Simulation summary

Task: estimate the r²SCAN result for trigonal ZnCdMg2Te4 in P3m1.
Answer: hole eff. mass (directional harmonic avg.) 0.375 m_e

Task: estimate the PET-OMat-S (machine-learned potential) result for Hf4NiAl in I422.
Answer: V/N 19 Å^3/atom

Task: estimate the TM result for tetragonal NiB in I4_1/amd.
Answer: E_form -0.3 eV per atom
Experiment gives NiB (Cmcm) a formation enthalpy of -46 kJ/mol (quoted from thermochemical reference data).

Q: What does r²SCAN give for rhombohedral ZnCdSSe in R3m (-4.5% [0001] uniaxial strain, lateral dimensions fixed)?
A: The computed band gap Eg is 1.3 eV.
Experimentally, Cd0.5Zn0.5S0.5Se0.5 (wurtzite, P63mc) has a band gap of 2.45 eV (film, 300 K, optical transmission).